We ran PBEsol on Zn4Sn3GeN8 (P1) and found that its atomic volume is 12.9 Å³/atom. When silver gallium selenide (P-4m2) is calculated with LDA, the atomic volume is 23.6 Å³/atom. Measurements on AgGaSe2 (I-42d) find a volume of 24.42 Å³/atom (diffraction). We ran r2SCAN on ordered Mo0.5W2.5Nb (Cmcm) and found that its atomic volume is 16.3 Å³/atom. We ran r2SCAN on Ag3AlGa2S6 (P31m) and found that its atomic volume is 18.7 Å³/atom. When the cesium telluride Cs2Te3 (Cmc21) is calculated with PBEsol, the atomic volume is 42.6 Å³/atom. When the vanadium selenide V9Se8 (P1) is calculated with PBEsol, the atomic volume is 16.2 Å³/atom. When BaMnF4 (Cmc21) is calculated with HSE06 (remark: not the ground state), the atomic volume is 16.2 Å³/atom. When it is measured, the volume is 15.93 Å³/atom (245 K, diffraction). We ran r2SCAN on the Sc-Cu-Al compound ScCu2Al3 (P6/mmm) and found that its atomic volume is 15.6 Å³/atom.